DFT results

Within PET-MAD-S 1.6 (machine-learned potential), Cu3Se2 (space group Cmm2) (-2.4% biaxial strain in the (001) plane) is found to have an energy relative to the unstrained cell of 5.077 meV/atom and a mean in-plane stress, positive in tension of -1.914 GPa.
Within LDA, an atomically thin sheet of Sb2Ge3O9 (uniaxially strained in-plane by +1.5%, normal to a shortest lattice vector) is found to have an energy relative to the unstrained cell of 0.420 meV/atom and a uniaxial stress, positive in tension of 0.282 N/m.
Within PBEsol, Fe2CoNi3B6 (space group Amm2) is found to have a density of states within about 0.4 eV of the Fermi level of 0.483 states/eV per atom, a spin polarisation near the Fermi level of -10.40 % and a largest spin moment on one atom of 1.008 μB.
InAlO3 (space group R32) was studied in PBEsol, where its volume equals 11 Å³/atom.
Zn2SSe (space group P3m1) was studied in BLYP, where its computed band gap equals 1.2 eV.
Within PBEsol, ZrTi3Si3Ge (space group Pm) (-1.5% biaxial strain in the (010) plane) is found to have a lattice constant a of 5.002 Å, a lattice constant b of 3.726 Å, a lattice constant c of 6.540 Å, a density of 5.337 g/cm³, a mean distance to the nearest neighbour of 2.512 Å and a shortest distance from Si to its first shell of neighbours of 2.404 Å.
Within PBE+D3(BJ), Nb2MoReS8 (space group Pmm2) (-1.6% uniaxial strain along [100]) is found to have a volume of 18 Å³/atom.
FePt4Ni3 (space group P4mm) was studied in EAM (force field), where its lowest optical phonon at the zone centre (negative if imaginary) equals 90.34 cm⁻¹.
Within HSE06@PBE, CaCN2 (calcium carbodiimide) (space group R-3m) (ε_[11-20] = -2.4%, uniaxial) is found to have a computed band gap of 4.8 eV.
Cr7AgO12 (space group Im-3) was studied in PBE+U, where its computed gap between filled and empty bands at the mesh's k-points, which can be wider than the band gap (0 if under 0.1 eV) equals 0.00 eV.
Within PBEsol, HfZr2TiO8 (space group Pm) is found to have a lattice constant a of 6.345 Å, a lattice constant b of 3.945 Å, a lattice constant c of 9.452 Å, a density of 3.767 g/cm³, a mean distance to the nearest neighbour of 1.932 Å and a β of the conventional cell of 90.08 °.
Cs2PbZnBr6 (space group Pmm2) (at 2 GPa) was studied in LDA, where its lattice constant a equals 5.544 Å, its lattice constant b equals 9.879 Å, its lattice constant c equals 5.741 Å, its density equals 5.375 g/cm³, its mean distance to the nearest neighbour equals 2.768 Å and its shortest distance from Cs to its first shell of neighbours equals 3.604 Å.
Li2MnO2 (space group P-3m1) (ε_[0001] = +1.5%, uniaxial) was studied in SCAN, where its largest spin moment on one atom equals 4.513 μB.
Within LDA, CuAu-type copper indium selenide (at p = 2 GPa) (remark: doubtful: the k-mesh, or the interpolation on it, may be too coarse) is found to have a shear modulus (Hill average) of 21.84 GPa, a Young's modulus (Hill average) of 59.94 GPa, an elastic constant C11 of 115.2 GPa, an elastic constant C12 of 50.99 GPa, an elastic constant C13 of 68.62 GPa and an elastic constant C33 of 96.57 GPa. As measured, CuInSe2 (I-42d) at ambient pressure has a shear modulus of 21.81 GPa (polycrystal, 295 K, from pulse-echo speeds of sound). As measured, CuInSe2 (chalcopyrite, I-42d) at ambient pressure has a Young's modulus of 68.8 GPa (ultrasound).
Fe6SnGe2Si3 (space group P3m1) was studied in PBEsol, where its magnetic moment equals 0.5 μB/atom.
Within EAM (force field), Fe3PtPd4 (space group P4/mmm) is found to have a bulk modulus of 186 GPa.